First-principles data

According to r2SCANh+SOC, antiperovskite Ba3SnO (space group Pm-3m) (-1.5% biaxial strain in the (001) plane) has a V/N of 31.9 Å^3/atom. In the lab, unstrained Ba3SnO (Pm-3m) shows a volume of 32.34 Å³/atom (diffraction).
According to r2SCAN meta-GGA, SrZrN2 (space group I-42d) has a V/N of 17.9 Å^3/atom.
At the r2SCAN meta-GGA level, Co2Pt4AuPd (space group P4mm) shows a V/N of 14.6 Å^3/atom.
According to GGA-PBEsol, CoAl6Ge2 (space group P-62c) has a V/N of 15.9 Å^3/atom.
According to BEEF-vdW, Sr2RuCuZn6 (space group C2/m) (ε_biax = +1% in the (001) plane) has a V/N of 22.2 Å^3/atom.
At the HSE06 hybrid DFT level, NaCdPS4 (space group I-4) shows a V/N of 27.0 Å^3/atom.
At the r2SCAN meta-GGA level, La2CuSn6 (space group Amm2) (+2% biaxial strain in the (001) plane) shows a V/N of 27.9 Å^3/atom.
At the r2SCAN meta-GGA level, MgY2Ni9 (space group R3m) (remark: doubtful) shows a V/N of 13.6 Å^3/atom.
At the OFR2 level, SrPb2Te3 (space group P-3m1) shows a V/N of 34.7 Å^3/atom.
At the HSE06 hybrid DFT level, Sc2PdGa2 (space group P4/mbm) shows a V/N of 18.2 Å^3/atom.
At the HSE06+D3 level, Zr2SOH2Br2 (space group Pm) shows a V/N of 17.2 Å^3/atom.
According to GGA-PBEsol, FePdPt2Ni4 (space group P-4m2) (at a pressure of 3 GPa) has a V/N of 12.2 Å^3/atom.
At the HSE06 hybrid DFT level, Ca2TaPt4Si3 (space group P-4m2) shows a V/N of 17.9 Å^3/atom.
According to PET-OMat-S (machine-learned potential), CuScS2 (space group P-4m2) has a V/N of 21.2 Å^3/atom. Experimentally, CuScS2 (P3m1) has a volume of 18.40 Å³/atom (diffraction).
At the bond-order (force field) level, zinc telluride (ZnTe) shows a V/N of 27.4 Å^3/atom. Experimentally, it has a volume of 28.22 Å³/atom (diffraction).
At the MS-B86bl level, CaFeSb2 (space group P4/nmm) (at a pressure of 3 GPa) shows a V/N of 22.9 Å^3/atom.
According to GGA-PBEsol, Y3LuSc2O9 (space group P3m1) has a V/N of 12.3 Å^3/atom.
At the rVV10 level, C6H2Br4 (space group P21/c) shows a V/N of 17.7 Å^3/atom.
At the GGA-PBEsol level, Hf3NbO8 (space group P-4m2) (-2.25% biaxial strain in the (001) plane) shows a V/N of 10.3 Å^3/atom.
According to MACE-MPA-0 (machine-learned potential), La2FeAlSe6 (space group Fm-3m) has a V/N of 23.2 Å^3/atom.
According to GGA-PBEsol, Ba4PBiS (space group I4mm) has a V/N of 39.8 Å^3/atom.
At the r2SCAN meta-GGA level, Cu2HgSnSe2S2 (space group Fmm2) shows a V/N of 23.0 Å^3/atom.
According to r2SCAN+rVV10, Sn2Ge2SeTe3 (space group Pm) (+1.6% uniaxial strain along [010]) has a V/N of 29.2 Å^3/atom.
According to r2SCAN meta-GGA, TaNb6MoC4 (space group P3m1) has a V/N of 13.9 Å^3/atom.
According to GGA-PBEsol, CsSbTe2 (space group R3m) has a V/N of 38.2 Å^3/atom.
According to r2SCAN meta-GGA, Sc3In3Sb2S4 (space group P-1) has a V/N of 24.5 Å^3/atom.
At the GGA-PBEsol level, PbHg3S2Se2 (space group Fmm2) shows a V/N of 29.2 Å^3/atom.
At the GGA-PBEsol level, Ga5NPAs3 (space group Imm2) shows a V/N of 19.5 Å^3/atom.
At the SevenNet-l3i5 (machine-learned potential) level, SrIn2SnO6 (space group R-3) shows a V/N of 16.2 Å^3/atom.
At the SevenNet-l3i5 (machine-learned potential) level, Ag3CuAl2 (space group Amm2) shows a V/N of 16.0 Å^3/atom.
According to GGA-PBEsol, NiPdGe2O8 (space group Imm2) has a V/N of 9.5 Å^3/atom.
According to DFT-LDA, HgCoS2 (space group R-3m) has a V/N of 17.1 Å^3/atom.